First-principles data

[DFT-r2SCAN] K₂PtS₂ (Immm): electronic contribution to the dielectric constant = 4.97, lowest optic-mode frequency ω_opt,min = 90 cm^-1, highest optical phonon frequency for q → 0 including the nonanalytic term = 351 cm^-1, highest principal index of refraction = 2.68, average Born effective charge of Pt = 0.49 e
[r2SCAN, for the best-conducting or the mean polarisation] Mg5Ga2Sn (P4/mmm): lowest plasmon energy (best-conducting or mean polarization) = 13.04 eV
[r2SCAN+rVV10] MnCrTe2 (P42/mmc): volume per atom = 30.3 Å3/atom
[DFT-r2SCAN] Ca2(NO3)(OH)3 (P-62m): formation enthalpy = -1.69 eV atom⁻¹
[DFT-PBEsol] CsLaHg₂Cd₂ (P3̄m1): ρ(300 K) = 48.0 micro-ohm cm
[DFT-r2SCAN] Zn₂GeSe₄ (I4̄): density = 5.15 g/cm^3, E_compound − E_competing phases = 16 meV per atom, E_coh = 3.03 eV atom⁻¹
[rev-vdW-DF2] cubic double perovskite Cs₂KInCl₆: density = 3.23 g/cm^3, E_compound − E_competing phases = 5 meV per atom
[PBEsol, at 300 K with vibrations] Sr₂AuAs (Fm3̄m): vibrationally corrected PBEsol equilibrium volume at room temperature = 26.91 Å3/atom
[r2SCAN+rVV10] SrAl₄O₇ (C2/c): formation enthalpy = -3.35 eV atom⁻¹
[DFT-PBEsol] AgIn2 (P-3m1): magnetic moment = 0.00 Bohr magnetons per atom
[r2SCAN+U] K2NiF4 (I4/mmm): computed band gap = 5.23 eV
[r2SCAN+rVV10] InGeTe₃ (R3̄): mh* along the heaviest direction = 1.01 m₀, splitting between the top two valence bands at the VBM = 0.43 eV, smallest vertical gap to the next band up among states near the conduction band edge = 0.38 eV, minimum VB1–VB2 splitting over states near the VBM = 0.00 eV, average in-plane hole effective mass = 0.41 m₀
[r2SCAN+rVV10] RbB₂F₇ (C2): lowest optical phonon frequency ω_opt(Γ) = -25 cm^-1, highest optical phonon frequency for q → 0 including the nonanalytic term = 1330 cm^-1
[DFT-r2SCAN] Li₂Sn₂O₅ (C2/m): electron effective mass m* = 0.41 m₀
[r2SCAN+rVV10] Sn₄TeBr₆ (Cm): density = 5.21 g/cm^3, E_compound − E_competing phases = 30 meV per atom, E_coh = 3.00 eV atom⁻¹
[DFT-r2SCAN] Sn₂O(SO₄) (C2/m): computed min. direct gap = 3.21 eV
[DFT-r2SCAN] Zr2GaN (P63/mmc): magnetic moment = 0.00 Bohr magnetons per atom
[DFT-r2SCAN] RbAu (I4₁/amd): magnetic moment = 0.00 Bohr magnetons per atom
[DFT-PBE] MgCl₂ (R3̄m): DOS effective mass md* for holes = 11.524 m₀, splitting between the top two valence bands at the VBM = 0.14 eV
[phonons alone in r2SCAN, at 300 K] La2Cu2I (P-6m2): electronic mean free path ℓ at room temperature calculated with r²SCAN = 3.0 nm
[a learned potential, harmonic, on a structure that the potential relaxed and DFT didn't] PbS (P213): lowest Γ-point optical phonon frequency from a machine-learned potential (negative if imaginary) = 7 cm^-1, MLIP highest zone-center phonon frequency without the non-analytical correction = 264 cm^-1 [experimental value: PbS (Fm-3m): highest zone-centre phonon 65.04 cm⁻¹ (300 K, zone-centre TO phonon)]
[DFT-r2SCAN] BaCaGe (Pnma): electronic contribution to the dielectric constant = 14.26, lowest optical phonon frequency ω_opt(Γ) = 50 cm^-1, highest optical phonon frequency for q → 0 including the nonanalytic term = 193 cm^-1
[DFT-r2SCAN] YCoGa₅ (P4/mmm): bulk modulus = 96 GPa
[DFT-r2SCAN] ZrRuSn (P6̄2m): computed band gap = 0.00 eV